Calculations on a (11$\bar{2}$0) slab of As2 Ga5 N2 P1 in R3m (5.5 Å thick film) with HSEsol (remark: doubtful: the cell's symmetry or starting geometry may have kept it from a lower structure) yield a calculated lowest direct bandgap of 1.213 eV.
Calculations on the (11-20) surface of RbGeO6I in P312 (7.6 Å film) with MGGAC yield a calculated lowest direct bandgap of 1.951 eV.
Calculations on a (010) slab of Bi1 La1 O2 Se1 in P2$_{1}$/m (4.1 Å thick film) with HSEsol+SOC yield a calculated lowest direct bandgap of 2.998 eV.
Calculations on a (010) slab of lead(II) oxide in P2$_{1}$2$_{1}$2$_{1}$ (8.2 Å thick film) with HISS yield a calculated lowest direct bandgap of 3.420 eV. When bulk PbO (P4/nmm) is measured, the smallest direct gap is 2.84 eV (300 K, optical absorption).
Calculations on Cd2 S1 Se4 Zn3 in C2 with HISS yield a calculated lowest direct bandgap of 2.462 eV and a hole eff. mass (directional harmonic avg.) of 0.319 m0.
With HSE, we obtain for Ga2 In2 S1 Te5 in Cm a calculated lowest direct bandgap of 0.756 eV.
With HSE, we obtain for Ga3 In2 P5 in I$\bar{4}$m2 a calculated lowest direct bandgap of 1.938 eV. Measurements on Ga0.6In0.4P (alloy, F-43m) find an optical gap of 1.85 eV (continuous film 3-3.5 nm thick on GaP(111), made by In ion implantation and annealing, optical absorption edge extrapolation).
Calculations on Sn1 Sr2 in Pnma with HSEsol yield a calculated lowest direct bandgap of 0.577 eV.
Calculations on a (001) slab of Cd1 Pb2 S3 in Immm (6.1 Å thick film) with HSEsol yield a calculated lowest direct bandgap of 0.481 eV.
Calculations on a sheet of Mo2SeTe3 in P2/m (2 layers) with r²SCAN+rVV10 yield a calculated lowest direct bandgap of 1.152 eV.
Calculations on Br3 Cs1 In1 in Fm$\bar{3}$m with HSE yield a calculated lowest direct bandgap of 2.309 eV.
With r²SCAN+SOC, we obtain for a (110) slab of La3 N1 P1 Sb1 in P2$_{1}$/m (11.5 Å thick film) a calculated lowest direct bandgap of 0.617 eV.
Calculations on a (001) slab of Ga1 In1 Te3 in P2$_{1}$/c (22.1 Å thick film) with r²SCAN yield a calculated lowest direct bandgap of 1.081 eV.
With HSE, we obtain for K1 Lu1 O2 in P6$_{3}$/mmc a calculated lowest direct bandgap of 5.335 eV.
With rVV10, we obtain for Ga2SnI6 in R3 a calculated lowest direct bandgap of 1.605 eV.
Calculations on Ga2TeSe in P3m1 with PBE0@PBE yield a calculated lowest direct bandgap of 1.678 eV. Experimentally, GaTe0.5Se0.5 (alloy, monoclinic, C2/m) has a band gap of 1.8 eV (nanostructure, photoluminescence).
Calculations on a (11$\bar{2}$0) slab of Cs1 F6 Li1 Ti1 in P312 (5.3 Å thick film) with MS-B86bl yield a calculated lowest direct bandgap of 5.419 eV.
Calculations on Ge1 O4 Ti1 in C2/m with PBEsol+U yield a calculated lowest direct bandgap of 3.338 eV.
Calculations on the (10-10) surface of BaTiV2O8 in P-3m1 (14.3 Å film) with r²SCAN+D3(BJ) yield a calculated lowest direct bandgap of 2.529 eV.
With rev-vdW-DF2, we obtain for an ultrathin sheet of Mo1 S2 Se2 W1 in Pmc2$_{1}$ (2L) a calculated lowest direct bandgap of 1.478 eV. Experimentally, Mo1 S2 Se2 W1 (alloy, P63/mmc) has an optical gap of 1.74 eV (nanostructure, UV-Vis absorbance).
Calculations on the (100) surface of Cs3TaO4 in I-42m (9.2 Å film) with r²SCAN yield a calculated lowest direct bandgap of 2.958 eV.
With HISS, we obtain for a (11$\bar{2}$0) slab of N2 Te1 Zr2 in P6$_{3}$/mmc (7.3 Å thick film) a calculated lowest direct bandgap of 1.693 eV.
With HSE, we obtain for Hf2 O6 Ti1 in P4$_{2}$/mnm a calculated lowest direct bandgap of 4.407 eV.
Calculations on Cu2 Mg1 Se2 in R$\bar{3}$m with HSEsol yield a calculated lowest direct bandgap of 1.271 eV and a hole eff. mass (directional harmonic avg.) of 0.475 m0.